r²SCAN gives MoCuAl2 (No. 123) (-1.2% biaxial strain in the (100) plane) a c of 3.464 Å, a crystal density of 6.433 g/cc, a mean nearest-neighbor separation of 2.621 Å, a shortest Mo–neighbor distance in the first coordination shell of 2.621 Å, a longest Mo–neighbour distance in the first coordination sphere of 2.821 Å and a strain along the (100) plane normal of 1.482 %. PBEsol predicts that Zr3S3Se2Te (No. 156) (+1.6% biaxial strain in the (0001) plane) has a computed bandgap energy of 0.00 eV. GFN1-xTB (tight binding) gives In7P4As3 (R3m) a V/N of 27.2 A^3/atom. MACE-MPA-0 (machine-learned potential) gives Sr3SiO (No. 62) a V/N of 25.6 A^3/atom. As measured, it has a volume of 25.54 Å³/atom (diffraction). r²SCAN gives Cd3HgTe4 (No. 160) a formation energy from the elements of -0.47 eV per atom. HISS predicts that MnCo (Pnma) has a V/N of 9.7 A^3/atom. r²SCAN+D3(BJ) gives TeS2 (No. 19) a B0 of 15 GPa. optPBE-vdW gives Li2MoS4 (No. 121) an average electron effective mass of 0.87 m₀. PET-OMat-S (machine-learned potential) predicts that WZ InP (-0.8% biaxial strain in the (10-10) plane) has a V/N of 26.2 A^3/atom. In the lab, unstrained InP (F-43m) shows a volume of 25.03 Å³/atom (diffraction). GW (G₀W₀@r²SCAN) gives Te2SeSO8 (No. 8) (+0.5% uniaxial strain along [010]) a computed bandgap energy of 4.58 eV. r²SCAN gives Cu2ZnSnSeTe3 (No. 40) a crystal density of 5.880 g/cc, a mean nearest-neighbor separation of 2.529 Å, a lattice parameter a of 8.536 Å, a b lattice parameter of 8.493 Å, a c of 12.04 Å and a ⟨d⟩ from the Zn site to its 4 NNs of 2.618 Å. PBEsol predicts that K2HgSe2 (No. 12) has a transverse elastic wave velocity in the polycrystal of 0.998 km/s and a Debye temperature ΘD from the average sound velocity of 100.2 K. HSE06 predicts that Rb2K2MgP2 (No. 166) (on the lattice of Rb2K2CdP2) has a computed smallest direct gap of 1.319 eV. MACE-MPA-0 (machine-learned potential) gives ZnAl4As4Te (No. 160) a single-crystal elastic constant C44 of 25.54 GPa, a VRH Poisson's ratio of 0.318, an aggregate compressional wave velocity VP of 5.241 km/s, a transverse elastic wave velocity in the polycrystal of 2.706 km/s and a Debye temperature ΘD from the average sound velocity of 310.7 K. r²SCAN predicts that Sr2CoGe (No. 160) (+2% uniaxial strain along [0001]) has an average strain perpendicular to the loading direction of -0.120 %. LDA predicts that Hf2PdSi2 (No. 127) (remark: doubtful: it includes the strain energy of another functional's geometry) has a formation energy from the elements of -0.93 eV per atom. r²SCAN gives AgGa2PSe2 (No. 119) a V/N of 23.2 A^3/atom. PET-MAD-S 1.6 (machine-learned potential) predicts that Mg4CdHgBe2Se8 (No. 6) has a V/N of 24.7 A^3/atom. MACE-MPA-0 (machine-learned potential) gives MnFe4Pt3Co4 (No. 47) a G_VRH of 81.72 GPa, an E_VRH of 212.5 GPa, a VRH Poisson's ratio of 0.300, an aggregate compressional wave velocity VP of 4.923 km/s, a transverse elastic wave velocity in the polycrystal of 2.631 km/s and a Debye temperature ΘD from the average sound velocity of 373.2 K. r²SCAN gives Sr2Pd2Ag (No. 15) a B0 of 55 GPa. rev-vdW-DF2 gives Nb4Ru4CN3 (No. 2) an average DOS within approximately ±0.4 eV of the Fermi level of 0.653 states/eV per atom. PBEsol predicts that TaRuCo2 (P4/mmm) has an average DOS within approximately ±0.2 eV of the Fermi level of 1.018 states/eV per atom and a Fermi velocity averaged over the Fermi surface of 3.245 10⁵ m/s. HSE06 gives Cd2Si2Sb3P (No. 5) (remark: doubtful: it includes the strain energy of another functional's geometry) a formation energy from the elements of -0.04 eV per atom. HISS gives Mn3Al2B2 (No. 65) (no spin) a computed bandgap energy of 0.00 eV.